{"formula": "In2Ga2AlSb2As3", "sg": "Cm", "xc": "MACE-MPA-0 (machine-learned potential)", "Voigt–Reuss–Hill shear modulus [GPa]": 24.68, "Hill Young's modulus EH [GPa]": 63.84, "highest zone-center phonon frequency of the computed cell [1/cm]": 317.4, "enthalpy of mixing ΔH_mix from the Cm end members In2Ga2AlSb5 and In2Ga2AlAs5 [meV per atom]": 5.591, "Poisson's ratio (Hill)": 0.293, "empirically predicted hardness HV [GPa]": 3.727}
{"formula": "Al2SeS", "sg": "Pmn21", "case": "(100) face, 7.5 Å thin film", "xc": "DFT-PBE", "EA [eV]": 4.0}
{"formula": "Bi2Te3", "sg": "R-3m", "case": "2D sheet, 2-layer slab", "experiment": "bulk Bi2Te3 (R-3m): smallest direct gap = 0.18 eV", "xc": "r2SCAN+D3(BJ)", "calculated smallest valence-to-conduction band gap at the same k-point [eV]": 0.759}
{"formula": "TiSnS2Se2", "sg": "P2/m", "xc": "PW91", "density of states within about 0.2 eV of the Fermi energy [states/eV per atom]": 0.251}
{"formula": "Al2CS", "sg": "R-3m", "case": "(11-20) face, 6.4 Å thin film", "xc": "DFT-PBEsol", "remark": "doubtful: it includes the strain energy of another functional's geometry", "surface energy per unit area [J m⁻²]": 1.6}
{"formula": "BN", "sg": "F-43m", "case": "(110) surface, 7.7 Å film", "experiment": "BN (cubic, F-43m): electron affinity = -0.3 eV", "xc": "DFT-PBEsol", "EA [eV]": 4.3}
{"formula": "Ge", "case": "(111) face, 13.3-Å-thick slab passivated with hydrogen", "xc": "PET-OMAD-S (machine-learned potential)", "surface energy referenced to the bulk and molecular H2 [J m⁻²]": 0.279}
{"formula": "In2SeS", "sg": "R3m", "case": "2D sheet, 4-layer slab", "xc": "PBE+D3(BJ)", "remark": "doubtful", "EA [eV]": 4.5}
{"formula": "GeTe", "sg": "P63/mmc", "experiment": "GeTe (Fm-3m): volume = 26.81 Å³/atom (diffraction)", "xc": "DFT-PBEsol", "volume per atom [Å³ per atom]": 26}
{"formula": "AgCl", "sg": "P63mc", "case": "(10-10) face, 10.9 Å thin film", "experiment": "AgCl (Fm-3m): electron affinity = 3 eV", "xc": "HSE06@PBE", "EA [eV]": 4.7}
{"formula": "Nb3Cl8", "sg": "P-3m1", "case": "2D sheet, 2-layer slab", "xc": "PBE+D3(BJ)", "vacuum work function [eV]": 4.6}
{"formula": "heazlewoodite (Ni3S2)", "case": "(0001) face, 4.7 Å thin film", "xc": "DFT-PBEsol", "average nearest-neighbor distance ⟨dNN⟩ [Å]": 2.165, "film thickness t from the outermost nuclear positions [Å]": 3.784, "shortest interatomic distance d_min [Å]": 2.154}